Q: What does DFT-r2SCAN give for monoclinic Ca2RhIrO6 (space group C2/m, #12)?
A: The energy of formation is -1.92 eV/atom.

Task: estimate the DFT-HSE06 result for monoclinic Sr2GeS4 (space group P2_1/m, #11).
Answer: calculated band gap 3.44 eV

Q: What does DFT-r2SCAN give for orthorhombic TiCoSi (space group Pnma, #62)?
A: The net moment is 0.28 μB/atom.

Q: What does r2SCAN+rVV10 give for RbAgBr3 (space group I4/mmm)?
A: The volume is 30.4 Å³/atom.

Q: What does DFT-HSE06 give for Sr3BiN (space group Pm-3m)?
A: The calculated least direct gap is 0.92 eV.
Experiment gives it an optical gap of 0.89 eV (at an unstated temperature, by diffuse reflectance, on a powder).

Q: What does r2SCAN+U give for monoclinic NaAgFeF6 (space group C2, #5)?
A: The density is 4.00 g/cm³.

Q: What does DFT-r2SCAN give for trigonal Gd3Pd3Sb2As (space group P3m1, #156)?
A: The net moment is 0.00 μB/atom.

Task: estimate the a learned potential, at 300 K with vibrations, on a structure that the potential relaxed and DFT didn't result for Fe2Mo3O12 (space group Pbcn).
Answer: volume at 300 K with vibrations by a learned potential 16.33 Å³ per atom

Q: What does DFT-PBE give for monoclinic NaLa2MnO6 (space group P2_1/c, #14)?
A: The largest atomic moment is 1.80 μB, the magnetisation is 0.18 T, the size of the spin polarisation at Fermi level is 100 % and the lead of parallel spins over the best other order is 9 meV per magnetic atom.

Q: What does DFT-r2SCAN give for rhombohedral NaPtTe2 (space group R-3m, #166)?
A: The volume is 26.3 Å³/atom.

Task: estimate the PBEsol+DMFT at 1200 K result for orthorhombic Li3CrO4 (space group Pmn2_1, #31) (double counting: following, kelvin: 1200).
Answer: magnetic ions' share of the states at the poorer edge of the gap by DMFT, taken as 0 if there is no gap or a wide band sets it 0.0 %

Q: What does DD-r2SCANH give for trigonal KLiSO4 (space group P31c, #159)?
A: The excess of the least direct gap over the band gap by DD-r2SCANH is 0.00 eV.

Task: estimate the DFT-r2SCAN result for monoclinic Mn3Fe2Se6 (space group C2, #5).
Answer: largest atomic moment 4.21 μB and lead of parallel spins over the best other order -289 meV per magnetic atom

Q: What does PBEsol+DMFT at 600 K with a fixed double counting, paramagnetic give for Co5Zn (space group P-3m1) (double counting: fixed, kelvin: 600)?
A: The paramagnet's gap by DMFT is 0.0 eV, the mass enhancement by DMFT is 3.7, the electronic heat capacity coefficient γ by DMFT, per formula unit is 202.3 mJ/(mol K²), the paramagnet's largest lasting local moment along one axis by DMFT is 1.4 μB and the largest instantaneous local moment along one axis by DMFT is 1.78 μB.

Task: estimate the DFT-r2SCAN result for rhombohedral HgSc(CO3)2 (space group R-3, #148).
Answer: energy of formation -1.80 eV/atom

Task: estimate the DFT-HSE06 result for vaterite CaCO3 (Ama2 model).
Answer: net moment 0.00 μB/atom

Task: estimate the DFT-r2SCAN result for URe2SiC (space group Cmcm).
Answer: density 13.80 g/cm³, energy above competing phases 16 meV/atom, cohesive energy 6.93 eV/atom and states at Fermi level 0.64 per eV per atom

Task: estimate the DFT-HSE06 result for rhombohedral Ca2TeSe (space group R-3m, #166).
Answer: calculated least direct gap 3.31 eV

Task: estimate the TASK result for triclinic Mg2B2O5.
Answer: calculated excess of the least direct gap over the band gap in TASK 0.12 eV

Q: What does r2SCAN+U give for rhombohedral NiSnO3 (space group R-3, #148)?
A: The density is 6.71 g/cm³ and the energy above competing phases is 52 meV/atom.

Q: What does DFT-PBE give for cubic LiAg2Sb (space group Fm-3m, #225)?
A: The volume is 19.4 Å³/atom.

Task: estimate the DFT-PBE result for CsMgBi (space group P63/mmc).
Answer: calculated band gap 0.10 eV

Q: What does DFT-PBE give for cubic FeBe2H6 (space group Fm-3m, #225)?
A: The net moment is 0.00 μB/atom.

Q: What does DFT-r2SCAN give for tetragonal Li3Ni2In3 (space group I-42d, #122) (non-spin-polarized)?
A: The energy of formation is -0.25 eV/atom.

Task: estimate the DFT (r2SCAN) result for delafossite AgCrO2 (start: r²SCAN).
Answer: band gap of the r2SCAN run from which G0W0 starts 1.65 eV

Q: What does DFT-PBE give for tetragonal Li4LaAl8 (space group I4/mmm, #139)?
A: The volume is 18.4 Å³/atom.

Task: estimate the DFT-PBE result for BiVO4 (space group Cmcm).
Answer: energy of formation -1.80 eV/atom

Task: estimate the DFT-PBEsol result for tetragonal YCoSi3 (space group I4mm, #107).
Answer: density 5.05 g/cm³ and states at Fermi level 0.32 per eV per atom

Q: What does DFT-r2SCAN give for monoclinic LiCuMnSe2 (space group P2_1/m, #11)?
A: The largest atomic moment is 4.10 μB, the magnetisation is 0.00 T and the lead of parallel spins over the best other order is -186 meV per magnetic atom.

Q: What does r2SCAN+U+rVV10 give for tetragonal CuVOF5 (space group P4, #75)?
A: The density is 3.57 g/cm³ and the energy above competing phases is 6 meV/atom.

Task: estimate the DFT-r2SCAN result for tetragonal Li2CrH4 (space group I4/mmm, #139).
Answer: largest atomic moment 2.58 μB, magnetisation 0.68 T and lead of parallel spins over the best other order 9 meV per magnetic atom

Q: What does AFQMC on cohesion (against r2SCAN) give for tetragonal BC2P (space group I-42d, #122)?
A: The correction by AFQMC to the cohesive energy is -0.02 eV per atom.